1. BiFeO3 (P4mm, No. 99): r²SCAN linear response magnon bandwidth by linear response 74 meV, Curie-Weiss temperature by linear response -780 K, magnon speed by linear response 29.6 km/s [observed: BiFeO3 (R3c): highest magnon energy 72.5 meV (at 5 K, by inelastic neutron scattering, on co-aligned single crystals)]
2. PbSn3O8 (Pmn2_1, No. 31): r²SCAN+rVV10 energy above competing phases 11 meV/atom
3. LiNbO3-type ZnTiO3 (R3c): r²SCANh energy of formation -2.67 eV per atom [observed: ZnTiO3 (R-3): formation enthalpy -309.1 kcal/mol (298 K)]
4. ordered MnSe0.5S0.5 (P-6m2, No. 187): PBE, unrelaxed mean altermagnetic splitting in PBE 0.210 eV, largest altermagnetic splitting in PBE 0.91 eV, largest site moment in PBE 4.03 μB
5. RhTe6 (R-3, No. 148): r²SCAN+rVV10 states at Fermi level 0.463 per eV per atom
6. LaCuI (P-3m1, No. 164): DFT (PBE) density 5.42 g/cm³, cohesive energy 3.85 eV/atom, states at Fermi level 0.56 per eV per atom
7. BaNiS2 (Cmcm, No. 63): r²SCAN+rVV10 volume 23.5 Å³ per atom [observed: BaNiS2 (P4/nmm): volume 21.82 Å³/atom (diffraction)]
8. NiCoO2 (R-3m, No. 166), start: r²SCAN: G0W0@r²SCAN band gap by G0W0 from r2SCAN 1.99 eV, least direct gap within one spin by G0W0 from r2SCAN 2.51 eV, splitting of the conduction edge between the spins by G0W0 from r2SCAN 0.35 eV, splitting of the valence edge between the spins by G0W0 from r2SCAN 1.11 eV
9. CaNi(CN)2 (P6_3/mmc, No. 194): r²SCAN+rVV10 density 2.65 g/cm³, energy above competing phases 432 meV/atom, cohesive energy 5.63 eV/atom, states at Fermi level 0.11 per eV per atom
10. Na3CuGe4 (Pmmn, No. 59): DFT (PBE) calculated least direct gap 0.45 eV
11. YAg3 (I4/mmm, No. 139): r2SCAN meta-GGA net moment 0.00 μB per atom
12. MnV2O7 (C2, No. 5): r²SCAN+U net moment 0.00 μB per atom